Calculated properties

formula	symmetry	case	theory	remark	ab-plane electron-phonon resistivity at 300 K [μΩ-cm]	phonon-limited resistivity along the c axis at 300 K [μΩ-cm]	electron-phonon coupling constant λ	mean free path le of conduction electrons at 300 K [nm]	expt.
hexagonal vanadium diboride	-	-	PBEsol	-	8.196	6.164	0.299	10.10	resistivity = 13 μΩ cm (295 K, handbook value), resistivity = 16 μΩ cm (AlB2 type, 293 K)
Ti2NbB2	P4/mbm	-	r²SCAN	-	38.07	18.19	0.625	3.528	-
Y2SiS	I4_1/amd, tetragonal	-	r²SCAN	doubtful	33.57	31.68	0.121	18.93	-
NbTiB4	P6/mmm, hexagonal	in the unit cell of ZrTiB4	r²SCAN	-	7.997	9.116	0.369	11.61	-
Y3PtZn3Si2	P-62m	-	r²SCAN	-	68.90	63.86	0.477	4.358	-
HfZrCTe	P63mc	-	r²SCAN	-	15.21	21.95	0.176	17.62	-
ZrCuSn	P-6m2, hexagonal	in the unit cell of ZrCuGa	r²SCAN	-	129.0	137.9	0.906	3.140	-
Sr2PtPd3	R-3m, rhombohedral	-	r²SCAN	-	30.40	18.42	0.211	9.636	-